Calculated properties

crystal; space group; case; measured; theory; remark; calculated band gap [eV]
KTlAu2Te2(11-20) slab; P-3m1, no. 164; 11.6 Å film; -; HSE06 hybrid DFT; -; 1.41
SrLaSi4; I-4m2; -; -; MS-PBEl; -; 0.00
PdSeO3; C2/m; sheet, 3 layers; PdSeO3 (P21/m): optical gap 2.71 eV (nanostructure, 2 layers, UV-vis absorption); HISS; -; 3.33
InPd4Sb3(100) slab; Imm2, no. 44; 8.1 Å film; -; HSE06 hybrid DFT; -; 0.00
LiMgCl2Br(001) slab; P21/m, no. 11; 9.0 Å film; -; HISS+SOC; -; 6.35
CaMnOS; Cmc21; (100) surface, 5.6 Å film; -; HISS; not the ground state; 2.83
CoPt2Ni3; Cm, no. 8; -; -; r2SCAN meta-GGA; -; 0.00
TiMoSe4; Cm, no. 8; -; -; HSE06+D3(BJ); -; 0.00
BaV2CoO8(11-20) slab; P-3, no. 147; 7.7 Å film; -; HSE06 hybrid DFT; -; 2.30
Ti2Pd2Sn(0001) slab; R-3m, no. 166; 4.7 Å film; -; HSE06 hybrid DFT; -; 0.00
thallium triiodide (TlI3); Pnma, no. 62; (001)-oriented surface, 9.6 Å film; -; HSE06 hybrid DFT; -; 2.74
La6SbBi3As2; C2, no. 5; -; -; r2SCAN meta-GGA; -; 0.00
MgGa2S2Se2; P1, no. 1; -; -; HSE06 hybrid DFT; -; 3.25
K2NaBP2; C2/m, no. 12; -; -; HSE06 hybrid DFT; -; 2.55
Ti2Pt3Ni3; Pmmm, no. 47; -; -; BEEF-vdW; -; 0.00
ErTiGe; -; (001) film, about 8 Å thick, with Y for the outermost Er; -; PBEsol+DMFT; -; 0.00
YRhAl4Ge2(11-20) slab; R-3m, no. 166; 6.1 Å film; -; optB88-vdW; -; 0.00
La2Pd5Pt3Al6; Pm, no. 6; -; -; rSCAN; -; 0.00
W6SeS3; Amm2; -; -; HISS; -; 0.00
CsRbAuP; Ama2, no. 40; -; -; r2SCAN meta-GGA; -; 1.19
Be2SnSiAs4; I-4, no. 82; -; -; PBEsol0; -; 1.89
Ir4RhAl5(110) slab; P4/mmm, no. 123; 8.5 Å film; -; DFT (PBEsol); -; 0.00
MgAuIn(110) slab; F-43m, no. 216; 6.8 Å film; -; HSE06 hybrid DFT; -; 0.00
Sc2PdSi2(100) slab; P4/mbm, no. 127; 9.5 Å film; -; HSE06 hybrid DFT; -; 0.00
Zr3Ni4Si2(10-10) slab; P-62m, no. 189; 16.3 Å film; -; HSE06 hybrid DFT; -; 0.00
LaCuNiGe2(100) slab; P4/nmm, no. 129; 6.3 Å film; -; vdW-DF2; -; 0.00
Ni3CuAl2(110) slab; P4/mmm, no. 123; 6.1 Å film; -; HSE06 hybrid DFT; -; 0.00
Mg3La3Pd2In(10-10) slab; P-62m, no. 189; 13.0 Å film; -; HSE06 hybrid DFT; -; 0.00
Ba2HoTaO6; Fm-3m; (110) surface, 5.9 Å film; -; HSE06 hybrid DFT; -; 3.40
LuFe4Ge2(100) slab; P42/mnm, no. 136; 3.5 Å film; -; HSE12; -; 0.00
CsCuF3(100) slab; I4/mcm, no. 140; 9.7 Å film; -; rev-vdW-DF2; -; 0.00
ScPd4As2; P42/mnm; (001) surface, 8.0 Å film; -; HSE06 hybrid DFT; -; 0.00